- Rh2Al3 in P-3m1, no. 164: TM density of states within about 0.2 eV of the Fermi level 0.576 states/eV per atom
- BaCdPb in P63/mmc: HSE06 formation energy -0.6 eV per atom
- K3AuS2 in R-3c: WC (remark: doubtful) hole mass (harmonic mean over directions) 3.089 m_e
- ordered Mg0.75Cd0.25Se in R-3m, no. 166: r2SCAN static dielectric constant 21
- L21 SnCo2Sc: r2SCAN lattice constant a 6.179 Å, density 7.928 g/cm³, mean distance to the nearest neighbour 2.675 Å, shortest distance from Sc to its first shell of neighbours 2.675 Å, longest distance from Sc to its first shell of neighbours 2.675 Å [lab value: a = 6.188 Å (diffraction)]
- Cd2Rb2F4BrCl in I4mm, no. 107: r2SCAN lowest optical phonon at the zone centre (negative if imaginary) 58.31 cm⁻¹, mean electronic relative permittivity 2.441, long-wavelength refractive index (mean over directions) 1.562, birefringence (extraordinary less ordinary index) 0.054
- Mg2ZnCdTe4 in Pm: r2SCAN+SOC formation energy -0.8 eV per atom
- AuSr2P in Fm-3m, no. 225: r2SCAN lattice constant a 7.518 Å, density 6.303 g/cm³, mean distance to the nearest neighbour 3.255 Å, shortest distance from Au to another atom 3.255 Å
- Pt2PdSn in Pmmm, on the lattice of Pt2PdAl: r2SCAN density of states within about 0.4 eV of the Fermi level 0.265 states/eV per atom
- orthorhombic Sb2Se3 in Pnma, -3% biaxial strain in the (010) plane, other dimensions held: HSE06+D3 theoretical smallest direct gap 1.354 eV, mean in-plane stress, positive in tension -1.736 GPa [lab value: unstrained Sb2Se3 (orthorhombic, Pnma): smallest direct gap 1.17 eV (298 K)]
- ordered Hg0.75Zn0.25Se0.25S0.25Te0.5 in Amm2, no. 38: OFR2 volume 29 Å³ per atom
- WNb4Ta in C2/m, no. 12: r2SCAN volume 18 Å³ per atom
- IrCoYGe2 in I-4m2, no. 119: r2SCAN elastic constant C33 247.1 GPa, elastic constant C44 85.62 GPa, Poisson's ratio (Hill average) 0.270, longitudinal speed of sound in a polycrystal 5.196 km/s, transverse speed of sound in a polycrystal 2.917 km/s, elastic Debye temperature 378.6 K
- Bi3Zn2Ca2Ba2As in Cm, no. 8: HSE06 theoretical band gap 0.6 eV
- Y2FeZnC in P4/mmm, +2.4% uniaxial strain along [110]: PBEsol (remark: without LO-TO splitting) highest zone-center phonon frequency 758 cm⁻¹
- Zr3S3Se2Te in P3m1, no. 156: HSE06+D3(BJ) density of states within about 0.2 eV of the Fermi level 0.150 states/eV per atom, shear modulus (Hill average) 29.91 GPa, Young's modulus (Hill average) 72.75 GPa, elastic constant C11 121.9 GPa, elastic constant C12 23.40 GPa, elastic constant C13 14.48 GPa
- In4NP2As in Cm, no. 8: MACE-MPA-0 (machine-learned potential) volume 24 Å³ per atom
- MgGeZn2S4 in Pmm2: HSE06 volume 25 Å³ per atom
- MgZn4SSe4 in I-4m2: PET-OMAD-S+D3(BJ) (machine-learned potential) (remark: without LO-TO splitting) highest zone-center phonon frequency 354 cm⁻¹
- TaMgN2 in P4/mmm, no. 123: r2SCAN theoretical band gap 0.0 eV
- Al3AgTi2 in Cmmm, no. 65, -0.75% (010) biaxial strain: HSE06 volume 16 Å³ per atom
- Ga2PtRu in P4/mmm, no. 123: PET-OMat-S (machine-learned potential) (remark: without LO-TO splitting) highest zone-center phonon frequency 220 cm⁻¹
- wurtsalt ZnZrN2 in P3m1, -1.5% biaxial strain in the (0001) plane: LDA energy relative to the unstrained cell 7.765 meV/atom, mean in-plane stress, positive in tension -7.131 GPa
- CdBaOS in P6_3mc, no. 186: PET-OMAD-S+D3(BJ) (machine-learned potential) elastic constant C44 25.43 GPa, Poisson's ratio (Hill average) 0.335, longitudinal speed of sound in a polycrystal 4.013 km/s, transverse speed of sound in a polycrystal 2.000 km/s, elastic Debye temperature 236.7 K